We ran hybrid DFT (HSE06) on Pb$_{4}$CdSTe$_{4}$ (space group #166) (+0.8% (0001) biaxial strain) and found that its a-axis lattice constant is 4.504 Å, its cell length c is 54.16 Å, its mass density is 7.768 g cm⁻³, its mean nearest-neighbor separation is 3.126 Å, its shortest Te–neighbor distance in the first coordination shell is 3.073 Å and its distance from Te to its farthest first-shell neighbor is 3.256 Å. When ordered Sc$_{0.5}$In$_{0.25}$Ga$_{0.25}$N (space group #12) is calculated with DFT (PBEsol), the computed bandgap is 1.69 eV. When ScPdAs (space group F-43m) is calculated with DFT (r2SCAN), the a-axis lattice constant is 6.104 Å, the mass density is 6.609 g cm⁻³ and the mean nearest-neighbor separation is 2.643 Å. We ran DFT (LDA) on Y$_{2}$Se$_{2}$Te (space group #71) and found that its lowest zone-center optical phonon frequency (negative if imaginary) is 36.35 cm^-1. When Ti2Co3Al (space group Cmmm) is calculated with PET-OMat-S (machine-learned potential), the lowest zone-center optical phonon frequency (negative if imaginary) is 145.9 cm^-1. When Sr2ScRuO6 (space group Fm-3m, no. 225) (same cell size and shape as Ba2ScRuO6) is calculated with DFT (LDA), the density of electronic states g(E) within roughly 0.2 eV on either side of the Fermi level is 0.486 states/eV per atom, the spin polarization near E$_{F}$ is 14.13 % and the largest local magnetic moment (spin contribution) is 1.075 Bohr magnetons. As measured, unstrained Sr2ScRuO6 (P21/c) has an ordered moment of 1.97 μB (for Ru, 3 K, neutron powder diffraction). When NiSn (space group #194) is calculated with DFT (r2SCAN), the density of electronic states g(E) within roughly 0.2 eV on either side of the Fermi level is 0.490 states/eV per atom and the average v$_{F}$ is 7.426 10⁵ m/s. We ran hybrid DFT (HSE06) on TlCu2InCl6 (space group R-3) (at 4 GPa) and found that its computed bandgap is 3.25 eV. We ran DFT (LDA) on LiCa$_{2}$PSe (space group #123) (-4.5% (001) biaxial strain) and found that its strain energy per atom is 49.51 meV atom⁻¹ and its average in-plane normal stress (+ tensile, − compressive) is -7.962 GPa. When Ga$_{2}$AlP$_{2}$Bi (space group #44) is calculated with DFT (PBEsol), the E$_{f}$ is -0.20 eV per atom. When Pd7In (space group I4/mmm) is calculated with DFT (r2SCAN) (remark: without LO-TO splitting), the highest optical phonon frequency at Γ is 208 cm^-1. We ran DFT (PBEsol) on YPdCdGe$_{2}$ (space group #22) and found that its density of electronic states g(E) within roughly 0.4 eV on either side of the Fermi level is 0.254 states/eV per atom. We ran DFT (PBEsol) on SrCoSi (space group #129) and found that its density of electronic states g(E) within roughly 0.2 eV on either side of the Fermi level is 0.559 states/eV per atom, its shear modulus (VRH average) is 30.19 GPa, its E$_{VRH}$ is 72.52 GPa, its elastic stiffness coefficient c$_{11}$ is 126.7 GPa, its elastic stiffness coefficient c$_{12}$ is 29.22 GPa and its elastic stiffness coefficient c$_{13}$ is 21.04 GPa. We ran PET-OMAD-S (machine-learned potential) on CdHg3S2Te2 (space group Amm2) and found that its E$_{f}$ is -0.22 eV per atom. We ran DFT (r2SCAN) on SrO$_{2}$ (space group #33) and found that its cell volume per atom is 14.7 Å3/atom. In the lab, SrO2 (I4/mmm) shows a volume of 13.76 Å³/atom (diffraction). We ran DFT (r2SCAN) on WC-type VN and found that its elastic-constant Debye temperature T$_{D}$ is 1064 K. In the lab, VN (B1, Fm-3m) shows a Debye temperature of 420 K (calorimetric, computed per mole of metal atoms only, low-temperature specific heat).